Fe3Si2 (R-3m), -2.25% biaxial strain in the (0001) plane
functional: PBEsol
calculated band gap: 0.0 eV

monoclinic FeNb₂S₆ (Cm), -0.8% [010] uniaxial strain
functional: DSH
calculated band gap: 1.7 eV

monoclinic C₃₀H₁₈ (P2₁/c), at a pressure of 2 GPa
functional: SCC-DFTB+LJ (tight binding)
calculated band gap: 3.0 eV

La2Cr2CSi2 (I4/mmm), at 4 GPa
functional: HSE06
calculated band gap: 0.0 eV

V2MoSn (Ama2)
functional: LDA
calculated band gap: 0.0 eV

orthorhombic LaFeCuAl₅ (Imm2), +6.75% shear, axes [001] and [010]
functional: PBEsol
calculated band gap: 0.0 eV

monoclinic tricalcium divanadate (C2/m), ε = -2.25% along [010], all other strain components zero
functional: r²SCAN+rVV10
calculated band gap: 3.8 eV
experimental value: unstrained Ca3V2O8 (R3c): optical gap 3.55 eV (powder, UV-vis diffuse reflectance onset)

monoclinic Li₆H₂ClF₃ (Cm)
functional: DD-r²SCANH+SOC
calculated band gap: 7.5 eV

hexagonal Sc₃NiCu₂Al₃ (P-62m)
functional: PBEsol
calculated band gap: 0.0 eV

zinc-blende MgSe (F-43m), +2.25% shear strain between [001] and [110]
functional: HISS+SOC
calculated band gap: 3.9 eV
experimental value: unstrained MgSe (zinc blende, F-43m): band gap 4.05 eV (300 K)

tetragonal mercury chromite (I4₁/amd), -3% isotropic strain within the (100) plane
functional: HISS
calculated band gap: 3.6 eV

monoclinic InGa₆N₄Sb₃ (Cm)
functional: HSE06
calculated band gap: 0.0 eV

KUCuS3 (Cmcm)
functional: PBEsol+SOC
calculated band gap: 0.0 eV

Cs2CdZnF6 (P4/mmm), P4/mmm order with 33% unlike pairs
functional: HSE06
calculated band gap: 5.5 eV

Cd3Hg2Se5 (Imm2)
functional: WC
calculated band gap: 0.0 eV

orthorhombic aluminium tetraoxycarbide (Cmc2₁), +6.75% shear, axes [010] and [100]
functional: GW (G₀W₀@r²SCAN)
calculated band gap: 6.0 eV